At the PBEsol level, In3Pd (Pm-3m) (fixed PdCd3 cell) shows a ν (Hill average) of 0.472.

According to PBEsol, RuGe (Pm-3m) (-2.4% uniaxial strain along [001]) has an average volume per atom of 13.3 A^3/atom.

At the LDA level, V2Te3 (R-3) shows a density of electronic states g(E) within roughly 0.2 eV on either side of the Fermi level of 1.053 states/eV per atom, a spin polarization around the Fermi energy of 64.83 % and a largest local magnetic moment (spin contribution) of 1.868 μB.

At the PET-OMAD-S (machine-learned potential) level, β-V2N (P-31m) (+0.5% strain applied along the [11-20] axis) shows an E_strain of 0.218 meV atom⁻¹ and a uniaxial stress (tension positive) of 1.473 GPa.

According to LDA, ZrHfSi2O8 (Cmm2) (fixed HfZrTi2O8 cell) has a calculated electronic band gap of 2.58 eV.

At the r2SCAN level, Co4YSi (P-6m2) (remark: doubtful: it includes the strain energy of another functional's geometry) shows an E_form of -0.31 eV/atom.

According to WC, a two-dimensional crystal of CdSeMoO6 (strained -3% along both in-plane axes) has a direction-averaged hole mass mh (harmonic mean) of 2.381 mₑ, an E_strain of 11.71 meV atom⁻¹ and an avg. in-plane σ2D (tension > 0) of -4.446 N/m.

At the PBEsol level, beta-Ge3N4 (P6_3/m) (biaxial ε∥ = +2.4%, (0001) plane) shows an electron effective mass of 0.21 mₑ.

According to PBE, YSc4N5 (I4/mmm) has a density of electronic states g(E) within roughly 0.2 eV on either side of the Fermi level of 0.023 states/eV per atom.

According to PBE, GeSiO4 (Cc) has an electron effective mass of 0.56 mₑ.

At the PBE level, B1 PbTe (biaxial ε∥ = +0.5%, (001) plane) shows an E_strain of 0.569 meV atom⁻¹ and an average in-plane stress (tensile positive) of 0.537 GPa.

According to PBE, Ni3CoSi8 (Cmmm) has a density of electronic states g(E) within roughly 0.4 eV on either side of the Fermi level of 0.194 states/eV per atom.

According to LAK, Cu3Ru2 (R-3m) (biaxial ε∥ = -0.5%, (0001) plane) has a density of electronic states g(E) within roughly 0.2 eV on either side of the Fermi level of 0.733 states/eV per atom.

At the LDA level, B2NAs (Cmm2) (on the lattice of B2NP) shows a density of electronic states g(E) within roughly 0.2 eV on either side of the Fermi level of 0.037 states/eV per atom.

At the Stillinger-Weber (force field) level, Hg3Cd3S5Se (Cm) shows a compression modulus of 62 GPa.

According to rigid-ion Morse (force field), AlScO3 (Cm) has an average volume per atom of 11.2 A^3/atom. As measured, AlScO3 (Pnma) has a volume of 9.30 Å³/atom (293 K, diffraction).

According to SevenNet-0 (machine-learned potential), Nb3TaO8 (P2/m) has a minimum optical phonon frequency ω_min at the Γ point (imaginary modes negative) of 58.55 cm^-1.

According to r2SCAN, MnLaSi2O7 (Cmme) has a magnetic moment per atom of 0.00 μB per atom.

According to LDA, Li2RhGa (F-43m) has a density of electronic states g(E) within roughly 0.2 eV on either side of the Fermi level of 0.317 states/eV per atom and an average electron speed at the Fermi level of 7.976 10⁵ m/s.

According to PBE+D3(BJ), ZrSeTe (P3m1) has a C13 of 12.68 GPa, a C33 of 51.27 GPa, a C44 of 17.98 GPa and a ν (Hill average) of 0.205.

According to HSE06@PBE, a two-dimensional crystal of ZrSSe has a calculated electronic band gap of 1.52 eV.

At the PBE+D3(BJ) level, SrSnS3 (Pnma) (+1.5% uniaxial strain along [100]) shows a direction-averaged hole mass mh (harmonic mean) of 0.839 mₑ, an E_strain of 0.880 meV atom⁻¹ and a uniaxial stress (tension positive) of 0.796 GPa.

At the r2SCAN+D3(BJ) level, SnTiS4 (Cm) shows an average volume per atom of 21.4 A^3/atom.

At the r2SCAN level, InScYN3 (P3m1) (biaxial ε∥ = -1.5%, (0001) plane) shows an orientationally averaged electronic relative permittivity εr,∞ of 8.219.